crystal; symmetry; system; experiment; functional; remark; result
MgSn3O4; Amm2; shear strain of +3% between the [010] and [100] directions; -; optB88-vdW; -; calculated band gap 1.09 eV
Sn4NiIr; R-3m; -; -; HSE12s; -; volume 20.5 Å³ per atom
Ga3Ta3B; Imm2; -; -; DFT (r2SCAN); doubtful: the cell and its end members may not have kept one structure; energy of mixing from Ta3B4 and Ta3Ga4 in the Immm structure 161.7 meV/atom
W4C3; Cmmm; on the lattice of V4C3; -; DFT (r2SCAN); -; "mean distance to the nearest neighbour 2.063 Å; mean distance from the W site to its first shell of neighbours 2.085 Å"
Ti5ZrN6; P4/mmm; -; -; DFT (r2SCAN); -; volume 10.0 Å³ per atom
Ca2SbBr; P4/mmm; -; -; AM05; -; "shear modulus (Hill average) 22.75 GPa; Young's modulus (Hill average) 56.28 GPa; elastic constant C11 58.81 GPa; elastic constant C12 29.42 GPa; elastic constant C13 8.56 GPa; elastic constant C33 114.0 GPa"
Fe3Ru3TiHf2Ge3; Imm2; -; -; DFT (PBEsol); -; lowest optical phonon at the zone centre (negative if imaginary) 113.2 cm⁻¹
AgLiTe; Pnma; on the lattice of NaLiTe; -; DFT (r2SCAN); doubtful; "mean electronic relative permittivity 7.240; long-wavelength refractive index (mean over directions) 2.691"
AlInScZr; I4/mmm; -; -; DFT (PBEsol); without LO-TO splitting; highest zone-center phonon frequency 300 cm⁻¹
Na2KAs; R3m; -; -; OFR2; doubtful: the gap is so narrow that the bands may be crossed or inverted; calculated smallest direct gap 0.179 eV
NaH4WNS4; I-4; -; -; r2SCAN+rVV10; -; formation energy -0.64 eV per atom
NbTaSi3C5; P3m1; at 3 gigapascals; -; DFT (PBEsol); -; resistivity at 300 K 142.9 μΩ cm
Ca4PBiCl2; P2/m; -; -; r2SCAN+D3(BJ)-ATM; -; formation energy -1.76 eV per atom
ZrSeTe; F-43m; -; -; DFT (r2SCAN); -; bulk modulus 34 GPa
NaGeAs; P63mc; -; -; PET-OMAD-S (machine-learned potential); -; lowest optical phonon at the zone centre (negative if imaginary) 40.40 cm⁻¹
Co3TaTi4; P4/mmm; -; -; r2SCAN+rVV10; -; volume 13.9 Å³ per atom
AlB2P2Sb; P3m1; -; -; HISS; -; calculated band gap 1.26 eV
ordered In0.5Al0.5As0.25Sb0.75; P-4m2; -; -; DFT (r2SCAN); without LO-TO splitting; highest zone-center phonon frequency 332 cm⁻¹
WAlYO6; P312; -; -; DFT (r2SCAN); -; formation energy -3.08 eV per atom
Ba2C2Te; C2/m; -; -; hybrid DFT (HSE06); -; volume 31.3 Å³ per atom
AlGa2Ni2; P-3m1; -; -; PET-OMAD-S (machine-learned potential); without LO-TO splitting; highest zone-center phonon frequency 357 cm⁻¹
Ga5NP4; Imm2; -; -; DFT (LDA); doubtful: the gap is so narrow that the bands may be inverted; hole mass (harmonic mean over directions) 0.330 m_e
NiRh2InC; P4/mmm; -; -; MACE-MPA-0 (machine-learned potential); -; "elastic constant C44 65.38 GPa; Poisson's ratio (Hill average) 0.337; longitudinal speed of sound in a polycrystal 5.492 km/s; transverse speed of sound in a polycrystal 2.722 km/s; elastic Debye temperature 386.7 K"
GaCdZnNaO4; I-4; -; -; hybrid DFT (HSE06); -; "density 5.169 g/cm³; mean distance to the nearest neighbour 1.967 Å; lattice constant a 5.004 Å; lattice constant c 8.582 Å; mean distance from Cd to its 4 nearest neighbours 2.199 Å; mean distance from Zn to its 4 nearest neighbours 1.982 Å"
LaYGa2Ge2; P-3m1; -; -; rev-vdW-DF2; doubtful: it includes the strain energy of another functional's geometry; formation energy -0.70 eV per atom
Rb3NbSeTe3; R3m; -1.2% biaxial strain in the (0001) plane; -; DFT (LDA); -; volume 36.7 Å³ per atom
ZrMg2O4; Imma; -; -; DFT (LDA); -; formation energy -3.35 eV per atom
NbBaP2O8; C2/m; under uniaxial strain of +2.25% in the [100] direction; -; DFT (LDA); doubtful: a missing or small moment may come from starting with too little spin, or none; density of states within about 0.4 eV of the Fermi level 0.531 states/eV per atom
ordered Zr0.25Ti0.75S2; R-3m; -; -; WC; doubtful: the cell and its end members may not have kept one structure; energy of mixing from TiS2 and ZrS2 in the Fd-3m structure 7.788 meV/atom
ZnMgSr2N; P4/mmm; -; -; hybrid DFT (HSE06); -; "elastic constant C33 94.65 GPa; elastic constant C44 24.78 GPa; Poisson's ratio (Hill average) 0.254; longitudinal speed of sound in a polycrystal 4.516 km/s; transverse speed of sound in a polycrystal 2.593 km/s; elastic Debye temperature 296.1 K"
geikielite (TiMgO3); R-3; under uniaxial strain of -1.2% in the [1-100] direction; unstrained TiMgO3 (R-3): volume 10.26 Å³/atom (diffraction); AM05; -; volume 10.3 Å³ per atom
HfBaAs2O8; C2/m; at 8 gigapascals; -; hybrid DFT (HSE06); -; calculated smallest direct gap 5.985 eV